Relaxed structures from a DFT study of interstitial Cr in Sb2Se3 (Pnma)

They can include metastable forms and reference structures, such as a clean host or a free molecule. Learned potentials proposed many of the starting structures, and made any amorphous part.

A periodic cell (CrSb48Se72, atomic moments summing to 3.3 μB), relaxed in r2SCAN+rVV10:
121
Lattice="0 11.9659 11.609 0 11.9659 -11.609 -12.0115 0 11.609" pbc="T T T"
Se -0.628 10.948 -7.305
Se -0.599 14.954 -7.317
Se -4.473 11.074 -6.409
Sb -1.707 12.96 -5.385
Sb -1.751 8.967 -5.339
Sb -6.439 10.98 -3.82
Se -2.546 6.978 -3.553
Se -2.507 10.986 -3.558
Se -2.468 14.955 -3.608
Se -8.545 11.015 -2.212
Sb -0.413 2.986 -1.99
Sb -0.368 6.965 -1.988
Sb -0.316 10.926 -2.013
Sb -0.289 14.954 -2.028
Sb -0.312 18.979 -2.005
Se -5.407 8.986 -1.534
Se -5.43 12.954 -1.391
Se -5.421 16.946 -1.397
Se -1.467 12.952 -0.651
Se -1.586 4.994 -0.64
Se -1.54 8.978 -0.643
Se -1.472 16.971 -0.65
Se -1.54 20.939 -0.645
Sb -7.811 9.005 -0.546
Sb -3.912 14.946 -0.509
Sb -7.763 13.063 -0.15
Sb -4.313 6.975 0.406
Sb -4.212 10.913 0.564
Se -10.49 10.96 0.626
Sb -4.217 19.012 0.56
Se -6.679 6.94 1.461
Se -6.629 10.923 1.559
Se -6.9 14.961 1.679
Sb -11.7 12.943 2.002
Cr -4.4 14.931 2.127
Se -3.506 4.975 2.22
Se -3.501 8.887 2.28
Se -3.502 21.038 2.273
Se -3.332 12.681 2.412
Se -3.351 17.203 2.388
Se -9.485 8.956 3.546
Se -9.502 12.939 3.543
Se -9.499 16.98 3.549
Sb -5.664 4.967 3.802
Sb -5.68 8.877 3.882
Sb -5.648 12.775 3.862
Sb -5.643 17.161 3.858
Sb -5.68 21.073 3.883
Se -0.632 6.999 4.303
Se -0.645 10.979 4.293
Se -0.661 14.958 4.298
Se -0.642 18.94 4.305
Se -4.359 14.967 4.853
Se -4.476 3.01 5.198
Se -4.474 6.904 5.2
Se -4.491 10.785 5.295
Sb -10.257 10.965 5.343
Sb -10.259 18.959 5.344
Se -4.491 19.15 5.285
Sb -10.281 6.981 5.367
Sb -10.227 14.96 5.35
Sb -1.703 4.987 6.219
Sb -1.771 12.963 6.218
Sb -1.769 16.947 6.226
Sb -1.753 8.978 6.264
Se -7.583 8.923 6.436
Se -7.483 12.944 6.381
Se -7.479 16.976 6.382
Se -7.566 20.987 6.414
Se -7.607 1.031 6.456
Se -7.614 4.944 6.459
Se -11.405 4.98 7.28
Se -11.372 8.961 7.306
Se -11.335 12.961 7.284
Se -11.332 16.955 7.278
Sb -6.434 6.954 7.791
Sb -6.356 10.922 7.798
Sb -6.379 14.955 7.814
Sb -6.356 18.989 7.803
Sb -6.457 2.989 7.852
Se -2.498 6.964 8.047
Se -2.581 14.955 8.018
Se -2.541 10.971 8.054
Se -8.574 10.969 9.317
Se -8.536 14.965 9.297
Se -8.581 18.953 9.313
Se -8.544 6.939 9.4
Se -8.545 2.988 9.528
Sb -0.361 10.971 9.612
Se -5.398 12.977 10.046
Se -5.402 16.961 10.048
Se -5.397 8.979 10.069
Se -1.583 12.956 10.965
Sb -7.795 8.947 11.075
Sb -7.763 12.934 11.152
Sb -7.767 16.978 11.151
Sb -7.76 4.901 11.447
Sb -4.307 11.002 12.01
Sb -4.273 14.974 12.02
Se -10.585 2.992 12.229
Se -10.497 6.987 12.235
Se -10.463 10.971 12.234
Se -10.45 14.957 12.219
Se -10.462 18.946 12.232
Se -6.665 14.966 13.044
Se -6.679 11.019 13.063
Se -6.637 7.029 13.156
Sb -11.696 5.02 13.617
Sb -11.662 8.999 13.584
Sb -11.651 12.975 13.582
Sb -11.641 16.957 13.584
Sb -11.655 20.935 13.589
Se -3.508 12.996 13.828
Se -9.488 8.992 15.146
Se -9.486 12.964 15.159
Se -9.483 16.955 15.163
Sb -5.661 13.026 15.42
Sb -10.282 10.973 16.964
Sb -10.284 14.958 16.956
Se -11.377 8.993 18.91
Se -11.406 12.969 18.884

A periodic cell (CrSb48Se72, atomic moments summing to 3.3 μB), relaxed in r2SCAN+rVV10:
121
Lattice="0 11.9659 11.609 0 11.9659 -11.609 -12.0115 0 11.609" pbc="T T T"
Se -0.66 10.949 -7.306
Se -0.638 14.953 -7.34
Sb -1.749 8.95 -5.381
Sb -1.766 12.949 -5.357
Sb -6.384 10.975 -3.983
Se -2.509 6.967 -3.557
Se -2.554 10.975 -3.57
Se -2.467 15.005 -3.584
Se -8.524 11.023 -2.29
Sb -0.322 2.987 -1.977
Sb -0.321 6.975 -2.005
Sb -0.366 10.958 -2.039
Sb -0.357 18.942 -2
Sb -0.303 14.957 -1.943
Se -5.362 9.018 -1.514
Se -5.353 12.963 -1.378
Se -5.362 16.874 -1.309
Se -1.521 8.971 -0.653
Se -1.548 12.978 -0.663
Se -1.571 16.958 -0.67
Se -1.554 20.943 -0.661
Se -1.515 4.993 -0.641
Sb -7.755 9.015 -0.501
Sb -7.799 13.029 -0.52
Sb -4.262 7.014 0.354
Sb -4.243 11.017 0.449
Sb -4.253 14.912 0.479
Sb -4.21 18.966 0.502
Se -10.494 10.964 0.606
Se -6.638 7.01 1.437
Se -6.602 10.949 1.571
Se -6.614 14.914 1.611
Sb -11.689 12.955 1.998
Se -3.474 4.989 2.179
Se -3.451 8.943 2.212
Se -3.426 12.925 2.305
Se -3.451 16.955 2.291
Se -3.466 20.957 2.252
Se -9.5 8.983 3.51
Se -9.495 12.941 3.533
Se -9.488 16.955 3.532
Sb -5.738 5.027 3.6
Sb -5.667 9.083 3.64
Sb -5.619 12.98 3.822
Sb -5.631 16.956 3.812
Sb -5.654 20.916 3.8
Se -0.625 7.013 4.28
Se -0.625 10.993 4.284
Se -0.646 14.961 4.288
Se -0.702 18.95 4.272
Se -4.476 2.998 4.966
Se -4.404 6.96 5.001
Se -4.504 22.946 5.143
Se -4.463 10.942 5.162
Se -4.452 14.976 5.198
Se -4.472 18.972 5.205
Sb -10.291 6.95 5.316
Sb -10.276 10.955 5.337
Sb -10.273 14.956 5.325
Sb -10.258 18.954 5.335
Se -7.592 5.303 6.054
Sb -1.711 5.018 6.215
Sb -1.721 9.017 6.222
Sb -1.739 12.992 6.242
Sb -1.738 16.959 6.226
Se -7.579 1.001 6.391
Se -7.601 9.084 6.355
Se -7.546 12.969 6.418
Se -7.54 16.953 6.431
Se -7.575 20.903 6.403
Sb -6.033 7.076 7.203
Sb -5.494 2.377 7.345
Se -11.358 4.99 7.269
Se -11.385 8.974 7.295
Se -11.387 12.966 7.28
Se -11.339 16.973 7.258
Sb -6.344 10.973 7.71
Sb -6.348 14.955 7.766
Sb -6.341 18.946 7.766
Se -2.512 6.995 8.005
Se -2.511 10.986 8.036
Se -2.496 14.969 8.053
Cr -6.847 4.588 8.293
Se -8.376 6.703 9.285
Se -8.514 10.897 9.315
Se -8.534 14.937 9.335
Se -8.537 18.969 9.341
Se -8.55 3.047 9.417
Sb -0.346 10.972 9.626
Se -5.279 8.918 10.092
Se -5.374 12.94 10.094
Se -5.381 16.953 10.082
Sb -7.692 8.78 11.01
Se -1.541 12.97 10.969
Sb -7.775 12.867 11.107
Sb -7.774 16.943 11.108
Sb -7.805 4.922 11.323
Sb -4.283 10.91 11.943
Sb -4.263 14.943 12.005
Se -10.463 6.981 12.222
Se -10.467 10.989 12.191
Se -10.516 14.982 12.208
Se -10.523 18.947 12.197
Se -10.521 2.979 12.269
Se -6.606 7.004 13.146
Se -6.649 10.919 13.057
Se -6.643 14.934 13.079
Sb -11.687 5.004 13.598
Sb -11.625 8.994 13.559
Sb -11.67 12.96 13.558
Sb -11.74 16.98 13.56
Sb -11.676 20.954 13.581
Se -3.494 12.942 13.797
Se -9.461 8.993 15.129
Se -9.496 12.978 15.114
Se -9.554 16.959 15.09
Sb -5.708 12.86 15.229
Sb -10.253 10.972 16.934
Sb -10.271 14.952 16.93
Se -11.349 9.001 18.883
Se -11.352 12.981 18.877

A periodic cell (CrSb24Se36, charge -1, atomic moments summing to 2.7 μB), relaxed in r2SCAN+rVV10 with forces of up to 0.13 eV/Å left:
61
Lattice="0 0 -11.609 0 -11.9659 0 -12.0115 0 0" pbc="T T T"
Sb -4.201 -9.005 -11.192
Sb -4.232 -4.955 -11.211
Sb -4.182 -0.885 -11.183
Se -10.524 -5.002 -10.987
Se -10.489 -9.048 -10.916
Se -10.492 -0.958 -10.879
Se -6.618 -4.961 -10.154
Se -6.66 -8.922 -10.113
Se -6.645 -0.998 -10.117
Sb -11.952 -10.978 -9.633
Sb -11.748 -6.941 -9.556
Sb -11.78 -3.062 -9.567
Se -3.427 -6.933 -9.378
Se -3.432 -2.975 -9.377
Se -3.604 -10.928 -9.29
Se -9.577 -10.965 -8.158
Se -9.489 -6.989 -8.165
Se -9.499 -3.003 -8.165
Sb -5.84 -10.918 -7.85
Sb -5.62 -6.9 -7.855
Sb -5.616 -2.956 -7.85
Se -0.687 -8.89 -7.357
Se -0.666 -4.986 -7.383
Se -0.666 -1.071 -7.392
Se -4.547 -8.938 -6.483
Se -4.543 -0.92 -6.476
Sb -10.274 -8.955 -6.38
Se -4.465 -4.925 -6.436
Sb -10.262 -1.051 -6.39
Sb -10.298 -4.983 -6.288
Sb -1.846 -10.969 -5.492
Sb -1.735 -2.929 -5.267
Se -7.581 -10.99 -5.189
Se -7.548 -7.008 -5.204
Sb -1.743 -7.042 -5.223
Se -7.552 -2.998 -5.207
Se -11.398 -10.967 -4.545
Se -11.287 -3.038 -4.485
Se -11.312 -6.939 -4.412
Sb -6.281 -8.992 -3.964
Sb -6.299 -1.022 -3.941
Sb -6.357 -5.004 -3.836
Se -2.449 -9.151 -3.553
Se -2.479 -4.946 -3.508
Se -2.365 -0.806 -3.518
Cr -0.8 -10.88 -2.427
Se -8.453 -8.996 -2.282
Se -8.551 -4.964 -2.294
Se -8.467 -0.94 -2.267
Sb -0.316 -4.908 -1.794
Sb -11.514 -8.512 -1.67
Sb -11.588 -1.31 -1.666
Se -5.352 -6.956 -1.553
Se -5.298 -10.935 -1.466
Se -5.349 -2.951 -1.548
Se -1.501 -6.965 -0.641
Se -1.53 -2.861 -0.619
Sb -7.739 -6.979 -0.509
Sb -7.726 -2.967 -0.494
Sb -7.686 -10.952 -0.403
Se -1.762 -10.865 -0.214

A periodic cell (CrSb24Se36, charge -1, atomic moments summing to 3.8 μB), relaxed in r2SCAN+rVV10 with forces of up to 0.20 eV/Å left:
61
Lattice="0 0 -11.609 0 -11.9659 0 -12.0115 0 0" pbc="T T T"
Sb -4.264 -8.941 -11.226
Sb -4.265 -4.963 -11.221
Sb -4.242 -0.944 -11.202
Se -10.497 -4.959 -10.988
Se -10.394 -1.003 -10.891
Se -10.426 -9.02 -10.826
Se -6.653 -8.962 -10.171
Se -6.647 -4.98 -10.166
Se -6.672 -1.032 -10.137
Sb -11.761 -11.001 -9.483
Sb -11.734 -6.901 -9.494
Sb -11.719 -3.027 -9.549
Se -3.548 -10.953 -9.362
Se -3.475 -6.976 -9.41
Se -3.457 -3 -9.383
Se -9.483 -11.003 -8.08
Se -9.458 -6.907 -8.128
Se -9.493 -2.959 -8.094
Sb -5.756 -10.96 -7.871
Sb -5.682 -6.916 -7.857
Sb -5.632 -2.955 -7.861
Se -0.609 -8.922 -7.466
Se -0.632 -4.954 -7.405
Se -0.643 -1.044 -7.321
Se -4.539 -8.946 -6.53
Se -4.479 -4.963 -6.475
Se -4.505 -0.952 -6.47
Sb -10.249 -8.897 -6.336
Sb -10.298 -4.959 -6.255
Sb -10.266 -1.038 -6.264
Sb -1.83 -10.931 -5.495
Se -7.546 -11.002 -5.225
Se -7.531 -7.029 -5.234
Sb -1.843 -6.966 -5.221
Se -7.539 -3.02 -5.223
Sb -1.769 -2.913 -5.229
Se -11.378 -10.86 -4.532
Se -11.364 -6.962 -4.46
Se -11.346 -3.008 -4.349
Sb -6.239 -9.014 -4.006
Sb -6.336 -5.01 -3.884
Sb -6.318 -1.038 -3.914
Se -2.61 -8.992 -3.624
Se -2.47 -4.987 -3.493
Se -2.381 -0.755 -3.539
Cr -0.865 -10.556 -2.523
Se -8.45 -9.015 -2.33
Se -8.532 -5.012 -2.332
Se -8.512 -0.999 -2.309
Sb -0.24 -5.015 -1.756
Sb -11.397 -8.32 -1.589
Se -5.342 -2.995 -1.577
Se -5.327 -10.987 -1.536
Se -5.364 -6.985 -1.549
Sb -11.989 -1.049 -1.499
Se -1.501 -6.978 -0.586
Se -1.568 -2.997 -0.607
Sb -7.718 -10.998 -0.489
Sb -7.79 -7.02 -0.548
Sb -7.723 -3.014 -0.517
Se -1.606 -11.279 -0.276

A periodic cell (CrSb48Se72, charge -1, atomic moments summing to 2.7 μB), relaxed in r2SCAN+rVV10:
121
Lattice="0 11.9659 11.609 0 11.9659 -11.609 -12.0115 0 11.609" pbc="T T T"
Se -0.659 10.967 -7.303
Se -0.676 14.971 -7.285
Sb -1.733 8.948 -5.335
Sb -1.741 12.981 -5.343
Sb -6.314 11.021 -3.705
Se -2.489 10.938 -3.557
Se -2.468 6.95 -3.538
Se -2.471 14.992 -3.543
Sb -0.35 2.972 -1.97
Sb -0.259 6.925 -1.972
Sb -0.301 10.943 -2.006
Sb -0.278 14.979 -1.992
Sb -0.352 18.949 -2.011
Se -5.133 12.988 -1.866
Se -5.413 9 -1.412
Se -1.48 8.906 -0.682
Se -1.524 4.987 -0.623
Sb -8.483 12.89 -0.586
Se -1.457 12.983 -0.647
Se -1.507 16.948 -0.632
Se -1.567 20.932 -0.634
Sb -7.74 9.024 -0.178
Sb -4.022 10.895 -0.015
Sb -4.203 15.139 0.374
Sb -4.269 19.047 0.447
Sb -4.233 6.972 0.496
Cr -5.98 12.64 0.482
Se -10.609 10.932 0.665
Se -6.629 14.978 1.399
Se -6.654 6.986 1.512
Se -7.083 10.903 1.863
Sb -11.731 12.996 2.024
Se -3.533 9.115 2.122
Se -3.685 12.996 2.06
Se -3.454 17.015 2.248
Se -3.502 5.02 2.289
Se -3.522 20.967 2.258
Se -9.574 8.924 3.557
Sb -5.72 9.136 3.635
Se -9.534 12.997 3.559
Se -9.531 16.981 3.563
Sb -5.625 16.97 3.835
Sb -5.692 13.04 3.883
Sb -5.693 20.962 3.889
Sb -5.654 5.034 3.978
Se -0.652 7.029 4.348
Se -0.642 10.964 4.31
Se -0.632 14.936 4.298
Se -0.646 18.89 4.354
Se -4.483 11.042 5.11
Se -4.419 2.992 5.191
Se -4.453 7.01 5.186
Se -4.422 15.009 5.199
Se -4.46 18.956 5.184
Se -4.456 22.933 5.182
Sb -10.28 10.944 5.341
Sb -10.292 14.977 5.341
Sb -10.259 6.945 5.378
Sb -10.27 18.967 5.398
Sb -1.746 8.972 6.238
Sb -1.763 5.023 6.26
Sb -1.746 12.96 6.276
Sb -1.738 16.939 6.253
Se -7.54 5.018 6.421
Se -7.593 9.03 6.394
Se -7.54 12.995 6.432
Se -7.543 16.949 6.411
Se -7.57 20.903 6.419
Se -7.471 0.988 6.463
Se -11.359 4.928 7.289
Se -11.342 8.96 7.289
Se -11.369 12.957 7.302
Se -11.376 17 7.292
Sb -6.356 7.015 7.662
Sb -6.391 10.967 7.777
Sb -6.347 14.977 7.81
Sb -6.428 18.95 7.76
Sb -6.267 2.943 7.883
Se -2.538 6.996 8.068
Se -2.543 10.984 8.065
Se -2.521 14.945 8.084
Se -8.545 2.991 9.295
Se -8.529 7.005 9.307
Se -8.531 14.971 9.348
Se -8.597 22.856 9.308
Se -8.532 11 9.362
Se -8.542 18.968 9.385
Sb -0.38 10.975 9.655
Se -5.391 5.039 10.047
Se -5.361 9.014 10.118
Se -5.37 12.991 10.129
Se -5.372 16.963 10.137
Se -1.564 12.981 11.006
Sb -7.762 5.008 11.124
Sb -7.762 8.974 11.122
Sb -7.791 16.984 11.098
Sb -7.734 12.997 11.228
Sb -4.283 11.014 12.057
Sb -4.292 14.994 12.076
Se -10.459 6.97 12.247
Se -10.472 10.95 12.226
Se -10.451 14.952 12.247
Se -10.493 18.946 12.244
Se -10.515 3.034 12.282
Se -6.664 6.977 13.07
Se -6.666 10.982 13.112
Se -6.666 14.961 13.122
Sb -11.716 5.039 13.596
Sb -11.659 8.976 13.599
Sb -11.663 12.96 13.564
Sb -11.64 16.947 13.606
Sb -11.777 20.882 13.614
Se -3.482 12.975 13.876
Se -9.494 8.973 15.156
Se -9.486 12.94 15.153
Se -9.474 16.933 15.164
Sb -5.648 12.99 15.446
Sb -10.263 10.972 16.954
Sb -10.271 14.942 16.971
Se -11.393 8.992 18.934
Se -11.369 12.952 18.914

A periodic cell (CrSb24Se36, charge -2, atomic moments summing to 3.3 μB), relaxed in r2SCAN+rVV10 with forces of up to 0.14 eV/Å left:
61
Lattice="0 0 -11.609 0 -11.9659 0 -12.0115 0 0" pbc="T T T"
Cr -6.527 -2.262 -11.372
Sb -4.029 -1.126 -11.342
Sb -4.263 -9.022 -11.196
Sb -4.2 -5 -11.176
Se -10.449 -8.992 -10.955
Se -10.548 -5.058 -10.897
Se -10.633 -0.984 -10.919
Se -6.675 -9.107 -10.227
Se -6.582 -4.676 -10.247
Sb -11.715 -7.078 -9.579
Se -3.556 -11.105 -9.471
Sb -11.743 -10.889 -9.526
Sb -11.806 -3.038 -9.54
Se -3.509 -7.018 -9.415
Se -3.353 -2.975 -9.366
Se -7.099 -1.107 -9.272
Se -9.57 -10.915 -8.018
Se -9.529 -7.005 -8.035
Se -9.601 -3.048 -8.034
Sb -5.715 -11.051 -7.879
Sb -5.606 -2.943 -7.823
Sb -5.611 -6.971 -7.613
Se -0.68 -4.994 -7.271
Se -0.648 -0.977 -7.286
Se -0.661 -8.959 -7.21
Se -4.376 -8.938 -6.43
Se -4.46 -0.947 -6.408
Se -4.336 -5.095 -6.34
Sb -10.267 -8.949 -6.16
Sb -10.304 -5.026 -6.228
Sb -10.275 -1.009 -6.238
Sb -1.743 -10.917 -5.288
Sb -1.777 -6.939 -5.294
Se -7.484 -3.089 -5.258
Sb -1.757 -2.97 -5.275
Se -7.543 -10.981 -5.229
Se -7.518 -7.045 -5.22
Se -11.353 -10.978 -4.294
Se -11.353 -6.985 -4.283
Se -11.348 -2.966 -4.332
Sb -6.312 -9.039 -3.929
Sb -6.297 -1.109 -3.865
Sb -6.275 -4.967 -3.783
Se -2.456 -8.945 -3.474
Se -2.394 -4.957 -3.467
Se -2.454 -0.974 -3.504
Se -8.709 -0.89 -2.587
Se -8.585 -5.103 -2.397
Se -8.468 -9.028 -2.223
Sb -0.235 -8.905 -1.935
Sb -0.152 -4.95 -1.887
Sb -0.278 -0.958 -1.853
Se -5.288 -2.994 -1.807
Se -5.233 -11.046 -1.679
Se -5.313 -6.978 -1.491
Sb -8.963 -2.909 -0.875
Se -1.488 -10.859 -0.631
Se -1.475 -6.924 -0.614
Se -1.491 -2.996 -0.623
Sb -7.546 -11.258 -0.543
Sb -7.715 -7.052 -0.498

A periodic cell (CrSb24Se36, charge -3, atomic moments summing to 2.7 μB), relaxed in r2SCAN+rVV10 with forces of up to 0.14 eV/Å left:
61
Lattice="0 0 -11.609 0 -11.9659 0 -12.0115 0 0" pbc="T T T"
Sb -4.158 -1.01 -11.203
Sb -4.283 -8.994 -11.075
Sb -4.283 -4.916 -11.071
Se -10.548 -1.006 -11.018
Se -10.527 -8.944 -10.876
Se -10.538 -5.058 -10.84
Se -6.713 -9.047 -10.092
Se -6.717 -4.883 -10.081
Se -6.682 -0.956 -10.106
Sb -11.84 -11.028 -9.667
Sb -11.855 -2.917 -9.567
Sb -11.992 -6.987 -9.359
Se -3.53 -10.954 -9.267
Se -3.618 -6.968 -9.304
Se -3.583 -2.948 -9.272
Se -9.583 -10.988 -8.155
Se -9.661 -6.996 -8.152
Se -9.575 -2.966 -8.159
Sb -5.843 -11.02 -7.952
Sb -5.901 -2.869 -7.882
Sb -6.044 -6.94 -7.773
Se -0.717 -4.95 -7.453
Se -0.736 -9.013 -7.42
Se -0.691 -1 -7.39
Se -4.563 -8.876 -6.613
Se -4.556 -4.97 -6.644
Se -4.609 -0.965 -6.479
Sb -10.321 -8.988 -6.316
Sb -10.307 -4.998 -6.309
Sb -10.338 -1.003 -6.263
Se -7.79 -7.014 -5.616
Sb -1.906 -6.973 -5.364
Se -7.594 -10.953 -5.188
Sb -1.854 -10.929 -5.227
Se -7.616 -3.102 -5.239
Sb -1.844 -2.963 -5.232
Se -11.434 -6.955 -4.546
Se -11.412 -10.968 -4.408
Se -11.4 -3.023 -4.434
Sb -5.432 -9.438 -4.198
Sb -5.446 -4.629 -4.178
Sb -6.45 -1.06 -4.086
Se -2.489 -8.893 -3.559
Se -2.53 -5.04 -3.577
Se -2.58 -0.991 -3.508
Cr -6.736 -7.036 -3.443
Se -8.442 -8.774 -2.336
Se -8.365 -5.126 -2.335
Se -8.563 -1.013 -2.313
Sb -0.409 -0.966 -1.675
Sb -11.688 -8.441 -1.621
Se -5.323 -10.994 -1.466
Sb -11.715 -5.495 -1.549
Se -5.307 -2.912 -1.376
Se -5.406 -6.965 -1.297
Sb -7.738 -10.939 -0.584
Se -1.592 -10.924 -0.586
Se -1.659 -6.979 -0.605
Sb -7.755 -3.018 -0.543
Se -1.683 -2.868 -0.503
Sb -7.894 -6.967 -0.395

A periodic cell (CrSb48Se72, charge -3, atomic moments summing to 2.7 μB), relaxed in r2SCAN+rVV10:
121
Lattice="0 11.9659 11.609 0 11.9659 -11.609 -12.0115 0 11.609" pbc="T T T"
Sb -0.721 12.205 -9.774
Se -0.66 14.864 -7.226
Se -0.627 10.964 -7.06
Sb -1.749 8.902 -5.267
Sb -1.722 12.91 -5.324
Sb -6.226 11.012 -3.758
Se -2.531 6.919 -3.492
Se -2.501 10.907 -3.488
Se -2.524 15.001 -3.495
Se -8.458 10.969 -2.311
Sb -0.298 14.901 -2.055
Sb -0.31 2.993 -1.983
Sb -0.332 6.942 -1.978
Sb -0.293 10.907 -2.012
Sb -0.241 18.842 -1.896
Se -4.99 12.97 -1.715
Se -5.261 8.97 -1.586
Se -5.366 16.959 -1.517
Se -1.579 20.944 -0.729
Se -1.55 4.928 -0.611
Se -1.484 8.924 -0.582
Se -1.404 12.937 -0.601
Se -1.531 16.946 -0.598
Sb -7.701 9.025 -0.484
Sb -7.896 12.951 -0.463
Se -10.315 10.492 0.189
Sb -4.256 11.043 0.202
Sb -4.285 14.877 0.255
Sb -4.229 7.021 0.472
Sb -4.253 18.907 0.506
Cr -10.174 12.779 1.164
Se -6.61 10.987 1.371
Se -6.631 14.914 1.424
Se -6.634 6.989 1.485
Sb -0.15 21.28 1.592
Se -3.468 12.955 2.143
Se -3.466 8.977 2.213
Se -3.448 16.941 2.227
Se -3.504 4.986 2.271
Se -3.508 20.953 2.28
Se -9.625 8.995 3.479
Se -9.4 12.875 3.539
Se -9.512 16.851 3.558
Sb -5.628 9 3.748
Sb -5.58 12.959 3.775
Sb -5.605 16.925 3.757
Sb -5.674 5.018 3.861
Sb -5.686 20.951 3.899
Se -0.601 6.942 4.332
Se -0.614 10.943 4.296
Se -0.645 14.948 4.35
Se -0.695 18.901 4.392
Se -4.432 10.965 5.142
Se -4.416 14.934 5.148
Se -4.479 23.003 5.135
Se -4.505 2.999 5.183
Se -4.484 7.014 5.184
Se -4.456 18.936 5.167
Sb -10.258 7.048 5.255
Sb -10.115 10.901 5.259
Sb -10.256 14.846 5.321
Sb -10.23 18.868 5.353
Sb -1.748 12.976 6.242
Sb -1.706 16.957 6.232
Sb -1.716 4.902 6.278
Sb -1.742 8.867 6.258
Se -7.527 8.98 6.434
Se -7.481 12.949 6.442
Se -7.508 16.907 6.406
Se -7.462 20.957 6.44
Se -7.524 0.998 6.512
Se -7.529 4.982 6.459
Se -11.333 16.92 7.31
Se -11.377 4.929 7.369
Se -11.382 8.9 7.396
Se -11.4 12.96 7.456
Sb -6.37 6.98 7.804
Sb -6.346 10.947 7.809
Sb -6.334 14.945 7.823
Sb -6.337 18.913 7.761
Sb -6.323 2.982 7.859
Se -2.544 10.911 8.008
Se -2.486 6.956 8.077
Se -2.522 14.876 8.087
Se -8.547 2.999 9.347
Se -8.538 14.955 9.339
Se -8.531 18.968 9.28
Se -8.549 6.977 9.362
Sb -0.285 10.935 9.416
Se -8.53 10.965 9.363
Se -5.384 8.981 10.141
Se -5.394 12.973 10.134
Se -5.38 16.964 10.085
Se -1.577 12.842 10.908
Sb -7.802 17.036 11.12
Sb -7.774 4.926 11.185
Sb -7.765 8.958 11.164
Sb -7.776 12.986 11.175
Se -10.427 3.181 12.06
Sb -4.318 10.991 12.124
Sb -4.334 15.017 12.051
Se -10.439 18.753 12.086
Se -10.434 14.895 12.246
Se -10.483 6.931 12.294
Se -10.438 10.923 12.289
Se -6.649 6.964 13.143
Se -6.713 10.969 13.137
Se -6.722 15.01 13.088
Sb -11.663 16.949 13.43
Sb -11.695 4.913 13.561
Sb -11.654 8.939 13.634
Sb -11.652 12.929 13.576
Se -3.684 13.022 13.92
Se -9.499 16.982 15.129
Se -9.458 8.929 15.179
Se -9.486 12.968 15.186
Sb -5.846 13.012 15.495
Sb -10.252 15.003 16.941
Sb -10.265 10.94 16.976
Se -11.355 8.955 18.912
Se -11.361 12.936 18.901

A periodic cell (CrSb24Se36, charge -4, atomic moments summing to 3.3 μB), relaxed in r2SCAN+rVV10:
61
Lattice="0 0 -11.609 0 -11.9659 0 -12.0115 0 0" pbc="T T T"
Se -10.356 -8.899 -11.113
Se -10.366 -1.091 -11.12
Sb -4.184 -1.022 -11.126
Sb -4.164 -8.895 -11.02
Se -10.49 -4.965 -11.009
Sb -4.25 -4.882 -11.004
Se -6.617 -8.986 -10.166
Se -6.637 -0.926 -10.24
Sb -0.338 -10.38 -10.115
Se -6.675 -4.972 -10.082
Sb -0.257 -7.416 -10.045
Sb -11.728 -2.938 -9.986
Se -3.332 -10.964 -9.409
Se -3.588 -2.898 -9.289
Se -3.529 -6.971 -9.227
Se -9.449 -10.934 -8.073
Se -9.564 -7.034 -8.053
Se -9.546 -2.961 -8.107
Sb -5.832 -6.86 -7.531
Sb -6.062 -2.755 -7.466
Sb -6.885 -11.688 -7.362
Se -0.674 -4.926 -7.266
Se -0.69 -0.931 -7.215
Se -0.597 -9.03 -7.139
Cr -4.207 -10.868 -7.043
Sb -10.239 -5.034 -6.42
Se -4.54 -4.871 -6.435
Sb -10.269 -1.012 -6.342
Sb -10.16 -8.915 -6.246
Se -4.446 -8.589 -6.167
Se -4.367 -1.219 -6.19
Sb -1.855 -10.925 -5.434
Sb -1.721 -6.904 -5.351
Sb -1.687 -2.916 -5.365
Se -7.492 -6.942 -5.104
Se -7.518 -2.99 -5.08
Se -7.538 -11.03 -4.888
Se -11.296 -6.931 -4.305
Se -11.32 -2.941 -4.272
Se -11.049 -10.965 -3.877
Sb -6.159 -8.89 -3.692
Sb -6.27 -4.978 -3.725
Se -2.472 -8.926 -3.564
Se -2.454 -4.979 -3.499
Sb -6.175 -1.068 -3.546
Se -2.453 -0.961 -3.495
Sb -0.104 -9.023 -2.364
Se -8.436 -8.882 -2.266
Se -8.511 -4.962 -2.258
Se -8.466 -1.047 -2.217
Sb -0.119 -0.947 -2.183
Sb -0.253 -4.931 -1.868
Se -5.337 -10.936 -1.567
Se -5.324 -6.939 -1.525
Se -5.378 -3.01 -1.455
Se -1.493 -10.864 -0.839
Se -1.601 -6.925 -0.702
Se -1.52 -2.988 -0.633
Sb -7.692 -10.924 -0.416
Sb -7.679 -6.974 -0.386
Sb -7.904 -2.989 -0.373
